[PBEsol] Ga4NAs2Sb (space group I-42m), under an applied pressure of 1 GPa: volume = 20 Å3/atom
[PET-MAD-S 1.6 (machine-learned potential)] Zn2Si (space group Fm-3m), -1% equibiaxial strain in (001): volume = 17 Å3/atom
[MACE-MPA-0 (machine-learned potential)] Sc2Ru4ZnGa (space group P4/mmm): volume = 15 Å3/atom
[HISS] HfPb (space group Cmcm): volume = 24 Å3/atom
[HSE06] hafnium monosulfide (HfS) (space group I4_1md), -3% equibiaxial strain in (001): volume = 16 Å3/atom
[r2SCAN+SOC] MgLu2GeO6 (space group R3), -1.2% equibiaxial strain in (0001): volume = 11 Å3/atom
[HISS] Ca3VO4 (space group Cmmm) (remark: not the ground state): volume = 13 Å3/atom
[SG4] Au2SnInSb (space group P3m1): volume = 24 Å3/atom
[PET-MAD-S 1.6 (machine-learned potential)] In3Ga4P4As3 (space group R3m): volume = 24 Å3/atom
[r2SCAN+D3(BJ)-ATM] InGa2AlAs4 (space group Pmm2), +0.8% equibiaxial strain in (100): volume = 24 Å3/atom
[r²SCAN] CdSnSiO5 (space group C2/c), at 4 GPa: volume = 12 Å3/atom
[optB88-vdW] L21 AuAgZn2: volume = 16 Å3/atom [measured: volume 15.60 Å³/atom (diffraction)]
[r²SCAN] silver aluminum sulfide (AgAlS2) (space group P3m1): volume = 18 Å3/atom [measured: volume 18.14 Å³/atom (diffraction)]
[r2SCANh+SOC] HgZn3S3Te (space group R3m), -1.6% uniaxial strain along [1-100]: volume = 23 Å3/atom
[r2SCAN-L] K2SeI4 (space group I4/mmm): volume = 43 Å3/atom
[HSE12s] kesterite CZTS, ε_[001] = +2%, uniaxial: volume = 20 Å3/atom [measured: unstrained Cu2ZnSnS4 (I-4): volume 20.02 Å³/atom (293 K, diffraction)]
[PBEsol] Nb2O5 (space group C2/m), +2% uniaxial strain along [001]: volume = 18 Å3/atom [measured: unstrained Nb2O5 (C2/m): volume 14.64 Å³/atom (diffraction)]
[optB88-vdW] LaHBr2 (space group R3m): volume = 26 Å3/atom
[PET-OMat-S (machine-learned potential)] RbKCaSnO4 (space group P2/m), -3% equibiaxial strain in (001): volume = 15 Å3/atom
[PBEsol] Ba2Y2Ag2S4TeSe (space group Amm2): volume = 26 Å3/atom
[SevenNet-l3i5 (machine-learned potential)] Ti5TaAl2C4 (space group P3m1): volume = 13 Å3/atom
[r2SCAN+rVV10+SOC] PtRhIn2 (space group P4/mmm): volume = 17 Å3/atom
[PET-OMat-S (machine-learned potential)] TiRhCuGa (space group F-43m), -2.4% equibiaxial strain in (111): volume = 14 Å3/atom
[r²SCAN] RbHS (space group Cmcm), at 1.5 GPa: volume = 24 Å3/atom
[PBEsol] TaWSi2C4 (space group P3m1): volume = 12 Å3/atom
[MS1] LaRh2AsP (space group I4mm): volume = 18 Å3/atom
[PET-OMat-S (machine-learned potential)] Zr2GaC (space group P63/mmc): volume = 17 Å3/atom
[LDA] indium arsenate (InAsO4) (space group I4_1/a): volume = 11 Å3/atom
[r²SCAN] Mg4ZnO5 (space group Immm), -1% equibiaxial strain in (010): volume = 9 Å3/atom
[optB88-vdW] BaCuSn3 (space group I4mm): volume = 28 Å3/atom
[r²SCAN] ScTiP2 (space group I4_1/amd): volume = 17 Å3/atom
[PBEsol] BaNiO3 (space group P63mc): volume = 13 Å3/atom [measured: volume 13.20 Å³/atom (diffraction)]